DFT results

## Li2SbNbO6 (R-3), +1% uniaxial deformation along [11-20]
DFT (PBEsol) results
volume: 10.6 Å³/atom

## AuZnAl (F-43m)
MACE-MPA-0 (machine-learned potential) results
longitudinal speed of sound in a polycrystal: 3.571 km/s
transverse speed of sound in a polycrystal: 1.407 km/s
elastic Debye temperature: 178.8 K

## Li3Ga (Fm-3m), in the unit cell of Li3Ag
DFT-LDA results
computed band gap: 0.00 eV

## Cs2CdSe2O6 (R-3m), under biaxial strain of +1.5% in the (10-10) plane, other dimensions fixed
DFT (PBE) results
remark: doubtful
hole mass (harmonic mean over directions): 5.919 m_e

## ZrMoS4 (P-6m2), -2.4% biaxial strain in the (0001) plane, other dimensions held
DFT-LDA results
energy relative to the unstrained cell: 17.93 meV/atom
mean in-plane stress, positive in tension: -6.412 GPa

## As (Pm-3m)
WC results
remark: doubtful
mean Fermi velocity: 16.64 10⁵ m/s

## Ba3C (P6_3/mcm), (0001) in-plane biaxial strain of +0.5%
RPBE results
computed band gap: 0.00 eV

## NiSi (Pmmn)
MS2 results
computed band gap: 0.00 eV
expt.: NiSi (Pnma): band gap = 0 eV (metallic, no gap)

## Bi3SbTe6, sheet
PBEsol+D3(BJ) results
formation energy: -0.03 eV/atom

## Mn3Co3Pt2 (P-4m2), +0.5% uniaxial deformation along [001]
PET-OMat-S (machine-learned potential) results
volume: 12.7 Å³/atom

## SnS, sheet, +3% biaxial strain in its plane
HSE06@PBE results
ionization potential: 4.94 eV

## IrCoSi4 (R-3m)
SevenNet-l3i5 (machine-learned potential) results
elastic constant C44: 35.53 GPa

## beta-FeB (Pnma), -0.75% biaxial strain in the (001) plane
DFT (PBEsol) results
magnetic moment: 0.58 μB/atom
expt.: FeB (Pnma): net moment = 0.55 μB/atom (from magnetic isotherms, on a polycrystal)

## In2GaAl3P6 (P-4m2), (110) in-plane biaxial strain of -1%
optB88-vdW results
computed smallest direct gap: 1.598 eV

## osbornite (TiN)
BLYP results
density of states within about 0.2 eV of the Fermi level: 0.461 states/eV per atom
mean Fermi velocity: 6.525 10⁵ m/s

## TiPtSi2 (Pmmm), -3.6% uniaxial deformation along [010]
DFT-LDA results
computed band gap: 0.00 eV